DFT results

PbV₂O₁₀P₂ in P2₁/c, no. 14 / r2SCAN+U / atomic volume: 12.6 Å^3/atom; vs observed: volume = 12.56 Å³/atom (diffraction)
Rh₁₉Ca₅P₁₂ in P6̄2m, no. 189 / r2SCAN meta-GGA / shear modulus: 71.7 GPa / Young's modulus: 190 GPa / Poisson coefficient: 0.33 / ρ_calc: 7.83 g/cm3 / bulk modulus B: 184 GPa / universal anisotropy factor A_U: 0.12
Cs3Ca2NpSe6 in C2/m / HSE06 hybrid DFT / calculated minimum direct band gap: 1.57 eV
AgPd in C2/m, no. 12 / r2SCAN meta-GGA / elastic modulus c46: 16.3 GPa
CuAg₂Br₂Cl in Cmc2₁, no. 36 / r2SCAN+rVV10 shifted to the HSE06 gap / refractive index at 589 nm for light polarized along a: 2.50 / refractive index along the b axis at 589 nm: 2.39 / c-axis refractive index at 589 nm: 2.21
GaIn₂Mg₄ in Immm, no. 71 / r2SCAN meta-GGA / DOS(E_F): 0.27 per eV per atom
C14H17N3O4S in P-1 / r2SCAN+rVV10 shifted to the HSE06 gap / calculated energy difference ΔE (absorption onset minus band gap): 0.08 eV / direct-transition absorption onset at α = 10 × 10⁴ cm⁻¹: 2.89 eV / α at 589 nm (direct transitions only): 0.00 per μm / ideal PCE at 0.5 μm absorber thickness (direct transitions only): 5.6 %
C₁₄H₁₀Cl₄Fe₂N₈ in P2₁/c, no. 14 / r2SCAN+rVV10 / atomic volume: 11.2 Å^3/atom
PbCs in I4₁/acd, no. 142 / r2SCAN meta-GGA / hole eff. mass (ab plane): 0.97 m0 / m_h* (∥ c): 0.52 m0
CaCo(SO4)2 in C2/m / r2SCAN+U / bulk modulus B: 65 GPa
Zr2PTe in R3m / r2SCAN meta-GGA (remark: metallic, and in good metals electrons carry most of the heat) / ratio of bulk modulus to shear modulus: 1.74 / longitudinal sound velocity: 5.39 km s⁻¹ / transverse elastic wave velocity v_t: 3.07 km s⁻¹ / average sound velocity: 3.41 km s⁻¹ / θ_D: 365 K / κ_ph,min: 0.83 W/(m·K)
C14H10CdO6 in P2/c / r2SCAN+rVV10 / density-of-states mass m_d* for holes: 7.1 m0 / hole effective density of states (Nv) at 300 K: 4.7e+20 per cm³ / energy offset between the first and second valence bands: 0.00 eV
LaZn2Sb2 in P-3m1 / r2SCAN+rVV10 / main component V_zz of the EFG tensor at La: 0.36 ×10²¹ V/m² / η of the EFG at La: 0.00 / abs(C_Q) for La: 1.78 MHz / highest zero-field quadrupole resonance frequency of the La nuclei: 0.381 MHz / main component V_zz of the EFG tensor at Zn: 0.06 ×10²¹ V/m² / η of the EFG at Zn: 0.00
Cu₂Y₅ in C2/c, no. 15 / r2SCAN meta-GGA / plasma frequency: 1.45 eV / √⟨v_F²⟩: 1.62 ×10⁵ m/s / product of resistivity and mean free path: 40.7 ×10⁻¹⁶ Ω m² / minimum plasma frequency: 1.18 eV / maximum plasma energy ħω_p: 1.78 eV / resistivity scaling figure of merit ρλ for the best axis: 28.3 ×10⁻¹⁶ Ω m²
AlPtRhSc in F4̄3m, no. 216 / r2SCAN meta-GGA / scandium 3d occupation number per atom: 1.8 / barycentre of the filled part of the Sc 3d band referenced to the Fermi energy: -3.31 eV / rhodium 4d occupation number per atom: 8.5 / barycentre of the filled part of the Rh 4d band referenced to the Fermi energy: -2.86 eV / platinum 5d occupation number per atom: 9.0 / barycentre of the filled part of the Pt 5d band referenced to the Fermi energy: -4.30 eV
Zn₂KCs₂F₇ in I4/mmm, no. 139 / r2SCAN meta-GGA / avg. Bader vol. (Cs): 32.3 Å3 / avg. Bader vol. (K): 17.9 Å3 / avg. Bader vol. (Zn): 8.6 Å3 / avg. Bader vol. (F): 13.9 Å3
C7H4Ag2O6S in C2/c / HSE06 hybrid DFT / calculated minimum direct band gap: 3.99 eV / calculated band gap including spin-orbit coupling: 3.94 eV
Au₂Mg₅Ba in Immm, no. 71 / r2SCAN meta-GGA / ΔH_f: -0.46 eV/atom
LiRb₂PCl₆ in Fm3̄m, no. 225 / r2SCAN+rVV10 / m_e* (DOS): 1.8 m0 / effective density of states for electrons at T = 300 K: 6e+19 per cm³ / spacing of the two lowest CBs: 0.94 eV / m_h*: 1.4 m0 / density-of-states mass m_d* for holes: 5.0 m0 / hole effective density of states (Nv) at 300 K: 2.8e+20 per cm³
AgSr₄Ba₂ in P2/m, no. 10 / r2SCAN meta-GGA / barium 5p occupation number per atom: 6.0 / barycentre of the filled part of the Ba 5p band referenced to the Fermi energy: -14.84 eV / silver 4d occupation number per atom: 9.9 / barycentre of the filled part of the Ag 4d band referenced to the Fermi energy: -5.27 eV
YB in Cmcm / r2SCAN+rVV10 / ΔH_f: -0.46 eV/atom
SnPdEr in P6̄2m, no. 189 / r2SCAN meta-GGA / imaginary part of the interband dielectric function at 3 eV: 16 / imaginary part of the interband dielectric function at 5 eV: 7.1
SnRhMg in P4/nmm, no. 129 / r2SCAN meta-GGA / ΔH_f: -0.51 eV/atom
Rh4Zn2InGa in P4/mmm / r2SCAN meta-GGA / plasma frequency: 5.62 eV / √⟨v_F²⟩: 7.59 ×10⁵ m/s / product of resistivity and mean free path: 12.8 ×10⁻¹⁶ Ω m² / minimum plasma frequency: 5.19 eV / maximum plasma energy ħω_p: 5.82 eV / resistivity scaling figure of merit ρλ for the best axis: 12.1 ×10⁻¹⁶ Ω m²
BaMgPd2In4 in Amm2 / r2SCAN meta-GGA / absorption cross section per unit volume of a small sphere in water from 400 to 700 nm: 18 μm²/μm³ / absorption cross section per unit volume of a small sphere in water from 700 to 1350 nm: 4.3 μm²/μm³
C₁₇H₁₅BrF₃NO₃ in P2₁, no. 4 / r2SCAN+rVV10 / avg. Bader vol. (C): 9.5 Å3 / avg. Bader vol. (H): 6.1 Å3 / avg. Bader vol. (O): 17.2 Å3 / avg. Bader vol. (N): 6.6 Å3 / avg. Bader vol. (Br): 36.4 Å3 / avg. Bader vol. (F): 15.4 Å3
Hg₃SeS₂ in Cmc2₁, no. 36 / r2SCAN+rVV10 / bulk modulus B: 58 GPa
ZnSc₃N in Pm3̄m, no. 221 / r2SCAN meta-GGA / total solar absorptance of an opaque surface: 54 % / luminous transmittance of a 10 nm thick film: 23 % / absorptive part ε_2 of the interband dielectric function averaged from 800 to 2500 nm: 17
GaBa₂ in Pnma, no. 62 / r2SCAN meta-GGA / barium 5p occupation number per atom: 6.0 / barycentre of the filled part of the Ba 5p band referenced to the Fermi energy: -14.15 eV / gallium 4s occupation number per atom: 1.7 / barycentre of the filled part of the Ga 4s band referenced to the Fermi energy: -5.31 eV / gallium 4p occupation number per atom: 3.3 / barycentre of the filled part of the Ga 4p band referenced to the Fermi energy: -0.66 eV
AgV₃ in Cmmm, no. 65 / r2SCAN meta-GGA / optical dielectric constant (real part, 633 nm): -4.0 / imaginary part of the dielectric function at 633 nm: 22
InAu₂Ba₂ in P4/mbm, no. 127 / r2SCAN meta-GGA / unscreened intraband plasma energy: 3.36 eV / lowest principal unscreened plasma frequency: 3.21 eV / lowest-energy plasmon: 8.63 eV / LSPR quality factor −ε′/ε″ (λ = 633 nm): 0.12 / total solar absorptance of an opaque surface: 42 % / luminous transmittance of a 10 nm thick film: 39 %
CuTaZr in P4/nmm, no. 129 / r2SCAN meta-GGA / colour parameter L*: 79 / CIE 1976 a* coordinate: -2 / color parameter b*: -1 / chroma C*: 2